Calculated properties

Compound; Symmetry; Case; Functional; Remark; Bulk modulus [GPa]; observed
CdZn5STe5; P3m1, No. 156; -; Stillinger-Weber (force field); -; 57; -
B1 HfN; -; -; PBEsol; doubtful; 286; bulk modulus 260 GPa
zinc-blende InN; -; -; PBEsol; -; 135; InN (wurtzite, P63mc): bulk modulus 139 GPa (from measured elastic constants)
ordered Sn0.5Ge0.5Se; Pm, No. 6; -; LDA; -; 50; -
fluorite-type PtSn2; -; -; PBEsol; -; 107; -
LiGePO5; Pnma, No. 62; -; CHGNet 0.3.0 (machine-learned potential); -; 100; -
Cd3Zn4S4Se3; R3m; -; Stillinger-Weber (force field); -; 72; -
1T-HfSe2; P-3m1; -; LDA; -; 41; -
cubic BaSnO3; Pm-3m; -; PBEsol; -; 123; bulk modulus 146 GPa (cubic, ceramic)
wurtzite InAs; P6_3mc, No. 186; -; PET-OMAD-S (machine-learned potential); -; 52; InAs (F-43m): bulk modulus 57.2 GPa
tin oxide Sn6O; P-31m, No. 162; -; GFN1-xTB (tight binding); doubtful: it relaxed to a cell whose proportions differ from the given one's by over 8%; 185; -
Al3PAsSb; Cm, No. 8; -; PBEsol; -; 69; -
B2 AlRh; -; -; PET-OMat-S (machine-learned potential); -; 190; -
V3O2F4; Pmn2_1, No. 31; -; PET-OMat-S (machine-learned potential); -; 119; -
ordered AgAl0.5In0.5Te2; I-4, No. 82; -; PET-OMat-S (machine-learned potential); -; 39; -
Ti; Fm-3m, No. 225; -; GFN1-xTB (tight binding); -; 153; Ti (hcp, P63/mmc): bulk modulus 110 GPa
NbSSe; R3m, No. 160; -; optB88-vdW; -; 48; -
Mg-Bi compound Mg2Bi; I4/mmm, No. 139; -; LDA; -; 46; -
Li3Au; Fm-3m; -; PET-OMAD-S (machine-learned potential); -; 37; -
rock-salt SnSe; Fm-3m, No. 225; with the lattice vectors of PbSe; PBEsol; -; 40; unstrained SnSe (Pnma): bulk modulus 31 GPa (isothermal)
InGaPSb; Pmm2; on the lattice of InGaAsSb; PET-OMat-S (machine-learned potential); -; 38; -
S; P3_221, No. 154; -; PBEsol; -; 12; S (Fddd): bulk modulus 7.8 GPa (298 K)
iridium zinc silicide Ir2ZnSi2; P-3m1, No. 164; -; PET-MAD-S 1.6 (machine-learned potential); -; 191; -
NaCl-type HfC; -; -; PBEsol; -; 256; bulk modulus 242 GPa (room-temperature experiment of Brown et al. 1966)